| crystal | symmetry | case | theory | remark | result | measured |
|---|---|---|---|---|---|---|
| (100)-oriented tetragonal SrAg2Si2 surface | No. 139 | 4.3 Å film | DFT (LDA) | doubtful | average DOS within approximately ±0.2 eV of the Fermi level 0.658 states/eV per atom | - |
| (001)-oriented monoclinic RuCo4 surface | No. 12 | 15.8 Å film | DFT-r2SCAN | doubtful | work function Φ 4.37 eV | - |
| trigonal WSSe | No. 164 | 2D form, 2 layers | PBE+D3(BJ) | - | ionization potential 5.58 eV | - |
| (11-20)-oriented trigonal MgZn3O4 surface | No. 156 | 6.5 Å film | PBE+D3(BJ) | - | calculated direct gap Eg,dir 2.044 eV | MgZn3O4 (alloy, P63mc): band gap 3.83 eV (film, optical absorption) |
| Rb2S | - | (111)-oriented slab, about 9 Å thick, with Cs for the outermost Rb | DFT-PBE | - | mean nearest-neighbour (NN) spacing 3.417 Å; thickness t measured between outermost atomic centres 7.247 Å; nearest-neighbor distance between a substituted site and the rest of the film 3.470 Å | - |
| 2H-Ag | - | - | DFT-PBE | - | cell length a 2.933 Å; c 4.804 Å | a = 2.93, c = 4.79 Å (diffraction) |
| orthorhombic HAlO2 | No. 36 | 2D form, 1 layer | PBE+D3 | - | ionization potential 5.77 eV | - |
| ZrMoTe8 | P422 | (100) surface, 13.1 Å film | revPBE | - | calculated Eg 0.00 eV | - |
| tetragonal BAs | No. 119 | point defect C_B, under -0.8% of biaxial strain in the (001) plane, 25% C | DFT (LDA) | - | calculated max. energy gap near EF 0.711 eV; calculated E_LUMO − E_HOMO 0.000 eV | undoped BAs (F-43m): band gap 1.8 eV (approximate value) |
| WMoTe4 | P-3m1 | Cl substituting for Te (site 1 of 4), 1 in 24 | rev-vdW-DF2 | doubtful | total magnetization of the cell 0.375 μ_B; largest local magnetic moment (spin contribution) 0.096 μ_B | - |
| α-GeS | - | 2D form, 2 layers | r2SCAN+rVV10 | - | electron effective mass 1.26 m_0 | - |
| (0001)-oriented trigonal RuCo2 surface | No. 164 | 12.2 Å film | DFT (LDA) | not the ground state | work function Φ 5.29 eV | - |